Simulation summary

## TaNb4CN4 (Amm2), at 12 GPa
DFT (PBE) results
V/N: 10.7 Å³/atom

## Ir3Ni3Cd8 (C2/m)
r2SCAN meta-GGA results
average DOS within approximately ±0.4 eV of the Fermi level: 0.689 states/eV per atom

## open-framework Si (Si24)
DFT (PBE) results
bulk modulus: 77 GPa
experiment: bulk modulus = 91 GPa (powder, synchrotron X-ray diffraction in a diamond anvil cell)

## FeOF (Pmn21), -3.6% biaxial strain in the (001) plane, other dimensions held
DFT (PBEsol) results
theoretical direct gap Eg,dir: 0.666 eV

## rock-salt LaSb (Fm-3m), at 2 GPa
AM05 results
V/N: 32.6 Å³/atom
experiment: LaSb (Fm-3m) at ambient pressure: volume = 34.17 Å³/atom (diffraction)

## Cd2InVO6 (C2/m, monoclinic)
MACE-MPA-0 (machine-learned potential) results
bulk modulus: 160 GPa

## EuFe6Al6 (Immm, orthorhombic)
PBE+U results
formation energy: -0.27 eV/atom

## GaSb
MACE-MPA-0 (machine-learned potential) results
remark: without LO-TO splitting
highest-frequency Γ mode without LO–TO splitting: 199 cm⁻¹
experiment: highest zone-centre phonon = 226 cm⁻¹ (by Raman scattering, on a bulk sample)